Simulation summary

MnP-type platinum silicide, -3.6% (001) biaxial strain; LDA; DOS within ~0.2 eV of EF 0.273 states/eV per atom
orthorhombic V₂W₂CN₃ (Pmm2), -1% (001) biaxial strain; optB88-vdW; DOS within ~0.2 eV of EF 0.305 states/eV per atom; energy relative to the unstrained structure 5.011 meV per atom; average of the two in-plane principal stresses (tension taken as positive) -8.227 GPa
orthorhombic LaNiGa₂ (Cmmm); LDA (VWN); DOS within ~0.2 eV of EF 0.732 states/eV per atom
trigonal Co₂ZrSi₆ (P3̄m1); PBEsol; DOS within ~0.2 eV of EF 0.299 states/eV per atom
Ti (Im-3m); PBEsol; DOS within ~0.2 eV of EF 2.153 states/eV per atom; Fermi velocity averaged over the Fermi surface 3.092 10⁵ m/s; isotropically averaged Drude plasma energy 6.168 eV; ρ0λ averaged over transport directions 4.590 10⁻¹⁶ Ω m²; structural energy difference ΔE relative to the hcp phase 102.5 meV per atom; vs experiment: Ti (P63/mmc): plasma energy 2.52 eV (Drude fit by eye to infrared optical constants)
trigonal Ag₂Al₃ (P3̄m1), uniaxial strain ε = -1.5% along [0001]; PBE; DOS within ~0.2 eV of EF 0.353 states/eV per atom; energy relative to the unstrained structure 1.470 meV per atom; uniaxial stress (+ tensile, − compressive) -1.919 GPa
hexagonal TaWSe₄ (P6̄m2), same cell size and shape as TaWS₄; r2SCAN; DOS within ~0.2 eV of EF 0.432 states/eV per atom
hcp Pb (P63/mmc); PBE; DOS within ~0.2 eV of EF 0.569 states/eV per atom; Fermi velocity averaged over the Fermi surface 11.14 10⁵ m/s; isotropically averaged Drude plasma energy 8.310 eV; bare in-plane plasma frequency ωp,ab 8.144 eV; c-axis unscreened plasma energy 8.634 eV; ρ0λ averaged over transport directions 9.067 10⁻¹⁶ Ω m²; vs experiment: Pb (Fm-3m): plasma energy 7.36 eV (Drude fit by eye to infrared optical constants), plasma energy 7.36 eV (from a Drude fit to permittivity)
trigonal GaB₂N₂Sb (P3m1); LDA; DOS within ~0.2 eV of EF 0.146 states/eV per atom
cubic Ta₃SiC₄ (P4̄3m), +2.25% shear, axes [001] and [110]; PBEsol; DOS within ~0.2 eV of EF 0.545 states/eV per atom; energy relative to the unstrained structure 1.723 meV per atom; shear stress component 1.879 GPa
CoRu (Pm-3m), on the lattice of CoFe; TPSS; DOS within ~0.2 eV of EF 1.384 states/eV per atom; Fermi velocity averaged over the Fermi surface 3.727 10⁵ m/s; spin polarisation of the electronic states near the Fermi level -49.42 %; maximum site-projected spin moment 1.239 Bohr magnetons
trigonal CrFeAs₂ (P3̄m1), +1% (0001) biaxial strain; PBE; DOS within ~0.2 eV of EF 0.670 states/eV per atom; Fermi velocity averaged over the Fermi surface 3.317 10⁵ m/s; spin polarisation of the electronic states near the Fermi level 45.91 %; maximum site-projected spin moment 2.404 Bohr magnetons; energy relative to the unstrained structure 2.005 meV per atom; average of the two in-plane principal stresses (tension taken as positive) 2.243 GPa